Q: What does TPSS give for V₂NbN₃ in P6̄2m, hexagonal?
A: The atomic volume is 10.3 Å^3/atom.

Q: What does DFT (PBEsol) give for a sheet of NbSTe in R3m (1 layer) (remark: doubtful: it includes the strain energy of another functional's geometry)?
A: The enthalpy of formation is -0.74 eV/atom.

Q: What does DFT (PBEsol) give for a Li₂Sr₂CTe(100) slab in Pmn2₁, orthorhombic (6.2 Å thin film)?
A: The E_vac − E_CBM is 2.90 eV.

Q: What does DFT (PBEsol) give for Co substituting for Fe (site 1 of 3) in YFe3 in R-3m (3.7% Co)?
A: The lattice parameter a is 4.989 Å, the c-axis lattice parameter is 23.81 Å, the average distance from the dopant site to its 7 nearest neighbors is 2.476 Å and the relative change in volume per atom is 0.168 %.

Q: What does DFT (PBE) give for a sheet of GeSb2SeTe3 in R3m (2 layers) (remark: doubtful: the gap is so narrow that the bands may be crossed or inverted)?
A: The calculated band gap is 0.09 eV.

Task: estimate the DFT (PBEsol) result for the (11-20) surface of In2GaP2Sb in P3m1 (8.5 Å film).
Answer: ionization potential 4.81 eV

Q: What does PET-OMAD-S (machine-learned potential) give for V substituting for Ta in TiWTaC3 in I4mm (1 in 5)?
A: The substitution energy is 0.45 eV.

Task: estimate the PET-OMAD-S (machine-learned potential) result for the (010) surface of Sn3GeSi2 in Imm2 (4.3 Å film, hydrogen-capped).
Answer: surface energy γ relative to the bulk crystal and gas-phase H₂ 0.329 J m-2

Task: estimate the DFT (PBE) result for Sb₄SeSTe₄ in Pm, monoclinic.
Answer: mh* (harmonic average over directions) 0.184 m₀, polycrystalline shear modulus in the Voigt-Reuss-Hill approximation 8.76 GPa, VRH Young's modulus 21.54 GPa, frequency of the highest optical mode at Γ in the computed cell 241.9 cm-1, mixing enthalpy with respect to P21/m Sb₂SeTe₂ and P21/m Sb₂STe₂ 0.509 meV/atom and ν (Hill average) 0.230

Task: estimate the hybrid DFT (HSE06) result for O substituting for N (site 2 of 6) in ScAlN2 in P3m1 (1 in 18).
Answer: calculated widest DOS gap near the Fermi level EF 4.129 eV, calculated occupied-unoccupied gap 0.000 eV, net magnetic moment of the simulation cell (spin only) 1 μ_B and maximum spin magnetic moment on a single atom 0.115 μ_B

Q: What does DFT-LDA give for a Pt substitutional on Au (Pt_Au) in PdAu in R3̄m, rhombohedral (biaxially strained by +1% in the (0001) plane ({111} in cubic notation), 25% replaced by platinum) (remark: doubtful)?
A: The mean density of states in a window of roughly ±0.4 eV centred on EF is 0.940 states/eV per atom.

Task: estimate the HSE06@PBE result for a free-standing 2D crystal of SnPS₃ in R3̄, rhombohedral (1 monolayer).
Answer: calculated band gap 2.34 eV

Task: estimate the SCAN result for a B11 TiCu(100) slab (9.4 Å thin film).
Answer: calculated band gap 0.00 eV

Task: estimate the PET-MAD-S 1.6 (machine-learned potential) result for Ga₆P₂As₃Sb in Cm, monoclinic.
Answer: atomic volume 22.9 Å^3/atom

Task: estimate the DFT (r2SCAN) result for a hexagonal TaSi₂(0001) slab (8.7 Å thin film).
Answer: mean density of states in a window of roughly ±0.2 eV centred on EF 0.671 states/eV per atom

Q: What does DFT (PBEsol) give for the (11-20) surface of GeSi3 in P3m1 (3.9 Å film, hydrogen-capped)?
A: The E_vac − E_CBM is 2.70 eV.

Q: What does DFT (PBE) give for the (11-20) surface of In3AlN4 in P3m1 (5.1 Å film) (remark: doubtful: it includes the strain energy of another functional's geometry)?
A: The surface energy σ is 1.32 J m-2.

Task: estimate the DFT (PBEsol) result for a Br substitutional on Te (Br_Te) in a sheet of MoSTe (1 in every 12 substituted).
Answer: lattice parameter a 3.302 Å, out-of-plane distance between the outermost atoms 3.420 Å, average distance from the dopant site to its 3 nearest neighbors 2.588 Å and per-atom area change ΔA/A0 -0.747 %

Task: estimate the MACE-MPA-0+D3(BJ) (machine-learned potential) result for a Sr₂HfZrO₆(100) slab in I4/m, tetragonal (8.7 Å thin film).
Answer: surface energy σ 1.45 J m-2

Q: What does DFT (PBE) give for lithium niobate-type ZnGeO₃?
A: The atomic volume is 9.9 Å^3/atom.

Q: What does DFT (PBEsol) give for a PtPdSi₂(010) slab in P2₁/m, monoclinic (3.6 Å thin film)?
A: The electron work function is 4.97 eV.

Q: What does DFT (PBE) give for CuInSSe in Cc, monoclinic (remark: without LO-TO splitting)?
A: The top zone-centre optical mode is 286 cm-1.

Q: What does r2SCAN+D4 give for Zn₄Cd₄S₄Se₃Te in Pm, monoclinic?
A: The me* is 0.14 m₀.

Task: estimate the HSE06@PBE result for a free-standing 2D crystal of In₂SeS in R3m, rhombohedral (4 ML).
Answer: calculated Eg (direct) 1.386 eV

Q: What does PET-OMat-S (machine-learned potential) give for CdZn4Te5 in Cm?
A: The atomic volume is 30.9 Å^3/atom.

Q: What does DFT (PBE) give for the (111) surface of L12 NbCo3 in Pm-3m (10.3 Å film) (remark: doubtful: it includes the strain energy of another functional's geometry)?
A: The surface energy σ is 2.62 J m-2.

Task: estimate the DFT (PBE) result for a w-InN(112̄0) slab (9.0 Å thin film).
Answer: ionization potential 5.34 eV

Task: estimate the DFT-LDA result for a Cd substitutional on Cu (Cd_Cu) (site 4 of 4) in PdCu₇ in Pmmm, orthorhombic (14.3% Cd doping).
Answer: lattice parameter a 2.701 Å, b-axis lattice constant 5.345 Å, c-axis lattice parameter 6.838 Å, average distance from the dopant site to its 12 nearest neighbors 2.687 Å and relative change in volume per atom 8.034 %

Task: estimate the rev-vdW-DF2 result for HfS₂ in P6₃/mmc, hexagonal (remark: doubtful: the gap is so narrow that the bands may be crossed or inverted).
Answer: calculated band gap 0.05 eV
In the lab, HfS2 (1T, CdI2-type, P-3m1) shows a band gap of 1.99 eV (300 K, optical absorption).

Task: estimate the DFT (PBEsol) result for a neutral Sb vacancy (site 1 of 2) in AuAlSb4O12 in P2/m (36-atom cell).
Answer: mean density of states in a window of roughly ±0.4 eV centred on EF 0.209 states/eV per atom

Q: What does DFT (PBE) give for diamond cubic Si?
A: The calculated band gap is 0.61 eV.
Experiment gives it a band gap of 1.17 eV (diamond cubic, 0 K, literature experimental gap versus temperature).

Q: What does DFT (PBEsol) give for a Ti₂NCl(101̄0) slab in P3̄m1, trigonal (5.3 Å thin film) (remark: doubtful)?
A: The mean density of states in a window of roughly ±0.2 eV centred on EF is 0.449 states/eV per atom.